First-principles data

When ThCr2Si2-type BaRh2As2 (+1% strain applied along the [100] axis) is calculated with DFT (r2SCAN), the lattice constant c is 12.98 Å, the density is 7.621 g/cm³, the mean distance to the nearest neighbour is 2.642 Å, the shortest distance from As to its first shell of neighbours is 2.443 Å, the longest distance from As to its first shell of neighbours is 2.456 Å and the mean transverse strain is -0.318 %. As measured, unstrained BaRh2As2 (tetragonal ThCr2Si2 type, I4/mmm) has a = 4.053, c = 12.77 Å (single crystal X-ray diffraction).
We ran DFT (PBE) on indium(III) phosphide (biaxially strained by -4.5% in the (001) plane) and found that its energy relative to the unstrained cell is 31.60 meV/atom and its mean in-plane stress, positive in tension is -4.376 GPa.
We ran DFT (PBE) on orthorhombic TlGaSeTe (Fmmm, no. 69) and found that its hole mass (harmonic mean over directions) is 0.500 m_e.
We ran PBE+D3 on monoclinic Sb4S4BrI3 (Pm, no. 6) and found that its calculated smallest direct gap is 1.458 eV.